formula & symmetry & method & volume [Å³/atom] & experiment \\
\hline
MnP-type PdSi & - & PET-OMAD-S (machine-learned potential) & 14.5 & volume = 14.65 Å³/atom (diffraction) \\
In4AsP3 & P-43m & GFN1-xTB (tight binding) & 26.9 & - \\
CuAu-ordered Ga$_{2}$PAs & P$\bar{4}$m2, tetragonal & PBEsol & 21.8 & - \\
beta-Ge$_{3}$N$_{4}$ & - & PET-MAD-S 1.6 (machine-learned potential) & 12.3 & - \\
trigonal Ga$_{2}$TeSe & P3m1, trigonal & PBE+D3(BJ) & 27.1 & - \\
NiAs-type NiTe & P6$_{3}$/mmc, hexagonal & PET-OMat-S (machine-learned potential) & 18.4 & volume = 18.45 Å³/atom (diffraction) \\
Li2Ga2AlSn & Cm & PET-OMat-S (machine-learned potential) & 19.8 & - \\
tetragonal SiO$_{2}$ & I$\bar{4}$, tetragonal & Tersoff (force field) & 16.7 & SiO2 (P3221): volume = 12.55 Å³/atom (diffraction) \\
orthorhombic Cr$_{5}$NbC$_{6}$ & Pmmm, orthorhombic & PET-OMat-S (machine-learned potential) & 9.1 & - \\
WMoN2 & P3m1 & SevenNet-l3i5 (machine-learned potential) & 11.9 & - \\
orthorhombic HfTiNi$_{2}$Sn$_{2}$ & Pmn2$_{1}$, orthorhombic & PET-OMat-S (machine-learned potential) & 18.3 & - \\
triclinic In$_{5}$GaAs$_{4}$N$_{2}$ & P1, triclinic & PBE & 23.3 & - \\
tetragonal Sr$_{2}$HfZrO$_{6}$ & P4/mmm, tetragonal & MACE-MPA-0 (machine-learned potential) & 14.5 & - \\
hexagonal HfWN$_{2}$ & P$\bar{6}$, hexagonal & PBEsol & 11.3 & - \\
Fe2P-type Pt$_{2}$Ge & P$\bar{6}$2m, hexagonal & MACE-MPA-0 (machine-learned potential) & 15.7 & - \\
monoclinic Sn$_{2}$Mo$_{2}$Se$_{7}$S & Pm, monoclinic & PBE+D3(BJ) & 22.4 & - \\